DFT results

| Compound | Space group | Theory | Remark | Cell volume per atom [Å³/atom] | experimental value |
|---|---|---|---|---|---|
| Hf$_2$TaSn$_2$Se$_{10}$ | C2/m, no. 12 | r2SCAN+D3(BJ) | - | 25.5 | - |
| BaSr$_2$Te$_3$ | C2/c, no. 15 | MACE-MPA-0 (machine-learned potential) | - | 40.0 | - |
| Ag2CuInSe4 | I-42m | r2SCAN | - | 22.9 | - |
| Na3Sr3As2Sb | P-62m | PBEsol | - | 27.9 | - |
| Au2Ag7Ga2 | C2/m | PET-MAD-S 1.6 (machine-learned potential) | - | 17.5 | - |
| SrRh$_2$Bi$_2$ | P2$_1$/m, no. 11 | PBEsol | - | 23.8 | - |
| Rb2TeBr4I2 | C2/m | PBEsol | - | 37.3 | - |
| Pd7SnP2 | Fmmm | PBEsol | doubtful: it relaxed to a cell whose proportions differ from the given one's by over 8% | 15.2 | - |
| Pd$_4$Cu$_3$Al$_2$ | P$\bar{3}$m1, no. 164 | EAM (force field) | - | 14.3 | - |
| YScCSe | R3m, no. 160 | PBEsol | - | 17.7 | - |
| RbMoBr6 | R-3m | PET-OMat-S (machine-learned potential) | - | 35.9 | - |
| Cd$_3$Zn$_2$SeTe$_4$ | I$\bar{4}$m2, no. 119 | HSE06 | - | 31.4 | - |
| MgGe$_2$O$_5$ | C2/c, no. 15 | MACE-MPA-0 (machine-learned potential) | - | 11.6 | - |
| BaThSb$_2$ | R$\bar{3}$m, no. 166 | PBEsol | - | 36.3 | - |
| Zr$_2$NiCu | P2$_1$/m, no. 11 | PET-OMat-S (machine-learned potential) | - | 17.2 | - |
| Mn$_4$Co$_8$SiGe$_3$ | Pm$\bar{3}$m, no. 221 | PBEsol | - | 11.2 | - |
| L12 FePt3 | Pm-3m | PBEsol | - | 14.3 | volume = 14.42 Å³/atom (diffraction) |
| ZnBr2 | I-42d | PET-OMAD-S (machine-learned potential) | - | 29.5 | ZnBr2 (I41/acd): volume = 29.42 Å³/atom (diffraction) |
| ScIn$_3$Al$_3$N$_7$ | Cm, no. 8 | r2SCAN | - | 13.0 | - |
| BeS | P42/mnm | PBEsol | - | 14.9 | - |
| HfNbC | Cm, no. 8 | optB86b-vdW | - | 15.0 | - |
| In$_2$Se | P6$_3$/mmc, no. 194 | r2SCAN+SOC | - | 27.9 | - |
| CdSnAsSb | I2$_1$2$_1$2$_1$, no. 24 | AM05 | - | 31.4 | - |
| Ti$_3$Si$_5$Ge | C2, no. 5 | HSE06 | - | 14.2 | - |
| Sc$_6$Pd$_4$CuAg | I4/mmm, no. 139 | r2SCAN | - | 18.2 | - |
| CsRbTlSb | Imm2, no. 44 | PBEsol | - | 41.6 | - |
| SrPb$_4$Se$_5$ | Immm, no. 71 | HSE06 | - | 29.7 | - |
| HfZrPt$_2$GaBi | I$\bar{4}$, no. 82 | r2SCAN+D3(BJ)-ATM | - | 21.0 | - |
| Pt2PdSi4 | R-3m | r2SCAN | - | 15.9 | - |
| InSbSe | Pm | PET-OMAD-S+D3(BJ) (machine-learned potential) | - | 30.2 | - |
| ordered CdS$_{0.6}$Se$_{0.4}$ | Imm2, no. 44 | HSE06 | - | 26.8 | - |
| NbW$_4$Mo | Cmm2, no. 35 | SevenNet-0 (machine-learned potential) | - | 16.6 | - |